- GeO4Ti (#4): PET-OMat-S+D3(BJ) (machine-learned potential) V/N 16.6 Å³/atom
- GaIn3N4 (#7): r²SCAN V/N 14.5 Å³/atom
- MgO3Ru (#62): MACE-MPA-0 (machine-learned potential) V/N 10.3 Å³/atom
- MoSe2Te2W (#187), under biaxial strain of -0.75% in the (0001) plane: r2SCAN+D3(BJ) V/N 22.6 Å³/atom
- C3GeSi2 (#119): PBEsol V/N 10.8 Å³/atom
- delafossite LuAgO2 (R-3m), at 1.5 GPa: vdW-DF V/N 16.6 Å³/atom
- CdS2Zn (#186), under biaxial strain of +2% in the (10-10) plane: WC V/N 22.3 Å³/atom
- WO3 (P4/nmm): PBEsol V/N 13.9 Å³/atom [experiment: volume 13.83 Å³/atom (diffraction)]